## Ni2Mo in #139
LDA results
remark: doubtful: it includes the strain energy of another functional's geometry
enthalpy of formation: -0.01 eV/atom

## SnHf2O6 in #164, at a pressure of 10 GPa
GGA-PBEsol results
hole effective mass (harmonic mean over directions): 0.965 m0

## Al3PtPd3Ge in #146, -0.8% (0001) biaxial strain
GGA-PBEsol results
unit-cell edge length a: 6.857 Å
unit cell dimension c: 8.454 Å
ρ: 9.667 g/cm^3
mean nearest-neighbour (NN) spacing: 2.572 Å
shortest Pd nearest-neighbour distance: 2.570 Å
maximum first-shell bond length around palladium: 3.020 Å

## DyTh in #221
SevenNet-0 (machine-learned potential) results
remark: not the ground state
atomic volume: 31.8 A^3/atom

## TiRb2F6 in #164
PET-MAD-S 1.6 (machine-learned potential) results
isotropic shear modulus μ (Hill approximation): 17.30 GPa
Hill-averaged Young's modulus: 43.82 GPa
c11: 62.22 GPa
c12: 22.23 GPa
c13: 15.81 GPa
c33: 51.66 GPa

## MgGeN2 in #156
RPBE results
atomic volume: 12.6 A^3/atom

## Rh2O3 in #167, +0.8% (0001) biaxial strain
r²SCAN results
minimum optical phonon frequency ω_min at the Γ point (imaginary modes negative): 199.8 cm^-1

## Ta3As5 in Pmmm
r²SCAN results
density of states N(E) averaged over approximately EF ± 0.2 eV: 0.510 states/eV per atom

## Y2Sc5N7 in #166, cell parameters taken from Sc5In2N7
GGA-PBE results
density of states N(E) averaged over approximately EF ± 0.4 eV: 0.040 states/eV per atom

## magnesite (MgCO3)
GGA-PBE results
ρ: 2.913 g/cm^3
mean nearest-neighbour (NN) spacing: 1.463 Å
unit-cell edge length a: 4.685 Å
unit cell dimension c: 15.17 Å
Mg-site bond length averaged over the 6 nearest neighbours: 2.126 Å
measured: density 3 g/cm³ (magnesite), a = 4.633, c = 15.016 Å (magnesite, synthetic)

## Cu2RbKO3 in #166
LDA results
enthalpy of formation: -0.90 eV/atom

## SnHgLu in #216
SevenNet-0 (machine-learned potential) results
isotropic shear modulus μ (Hill approximation): 3.71 GPa
Hill-averaged Young's modulus: 10.93 GPa
c11: 67.46 GPa
c12: 64.40 GPa
c44: 6.61 GPa
polycrystalline Poisson's ratio ν (Hill average): 0.472

## NbCu2KSe4 in #40, at a pressure of 1 GPa
PW91 results
remark: doubtful
electron band mass: 1.42 m0

## NiPt2Fe in #123, ε_[001] = +1%, uniaxial
GGA-PBE results
magnetic moment: 1.17 μ_B/atom

## AlGaP2 in #115
GFN1-xTB (tight binding) results
minimum optical phonon frequency ω_min at the Γ point (imaginary modes negative): 105.8 cm^-1

## TaO2F in P4/mmm
r²SCAN results
theoretical smallest valence-to-conduction band gap at the same k-point: 2.965 eV
measured: TaO2F (perovskite-type with empty A site, Pm-3m): band gap 4.1 eV (powder, diffuse reflectance)

## TiSnBa2O6 in #225
GGA-PBEsol results
atomic volume: 13.4 A^3/atom

## Nb5ZrCN5 in #156, at a pressure of 8 GPa
r²SCAN results
atomic volume: 10.8 A^3/atom

## V2O2Se in #139
r²SCAN results
remark: doubtful: it includes the strain energy of another functional's geometry
enthalpy of formation: -1.89 eV/atom

## alpha-cristobalite SiO2 in P41212, at 1.5 GPa
HSE06+D4 results
theoretical smallest valence-to-conduction band gap at the same k-point: 7.563 eV
measured: SiO2 (P42/mnm) at ambient pressure: optical gap 8.75 eV (single crystal, 290 K, optical absorption threshold)

## B2 AuMn, -3% (111) biaxial strain
GGA-PBEsol results
magnetic moment: 0.00 μ_B/atom

## MoTaSe2Te2 in #156
r²SCAN results
density of states N(E) averaged over approximately EF ± 0.2 eV: 0.476 states/eV per atom

## InAgAuPd in #216, +0.75% (111) biaxial strain
LDA (VWN) results
density of states N(E) averaged over approximately EF ± 0.2 eV: 0.318 states/eV per atom
Fermi velocity averaged over the Fermi surface: 11.63 10⁵ m/s

## RhSn in P213
r²SCAN results
unit-cell edge length a: 5.160 Å
ρ: 10.71 g/cm^3
mean nearest-neighbour (NN) spacing: 2.699 Å
shortest Rh nearest-neighbour distance: 2.699 Å
maximum first-shell bond length around rhodium: 3.173 Å
measured: a = 5.134 Å (cubic chiral B20 (FeSi type))

## Sc2BiLaO6 in #123
SevenNet-l3i5 (machine-learned potential) results
remark: without LO-TO splitting
maximum zone-center phonon frequency (no LO-TO splitting): 695 cm^-1

## Mo4W3 in #160
PET-OMAD-S (machine-learned potential) results
enthalpy of formation: 0.00 eV/atom

## GeSnSTe in #123
LDA results
enthalpy of formation: -0.15 eV/atom

## calcite-type FeBO3
GGA-PBEsol results
remark: not the ground state
density of states N(E) averaged over approximately EF ± 0.2 eV: 0.553 states/eV per atom
spin polarization near the Fermi level: -22.32 %
maximum site-projected spin moment: 3.736 μ_B
measured: ordered moment 4.7 μB (for Fe, 77 K)

## Rh4NiCoS8 in #216
PW91 results
magnetic moment: 0.07 μ_B/atom

## NaPb2S6I in Fm-3m
GGA-PBE results
enthalpy of formation: 0.29 eV/atom

## Ga3AlN2P2 in P3m1, +2% biaxial strain in the (11-20) plane
GGA-PBEsol results
unit-cell edge length a: 3.542 Å
unit cell dimension c: 11.89 Å
ρ: 4.271 g/cm^3
mean nearest-neighbour (NN) spacing: 2.059 Å
shortest P nearest-neighbour distance: 2.268 Å
maximum first-shell bond length around phosphorus: 2.390 Å

## Si2GeC in #115, ε_[110] = +0.8%, uniaxial
GFN1-xTB (tight binding) results
atomic volume: 16.3 A^3/atom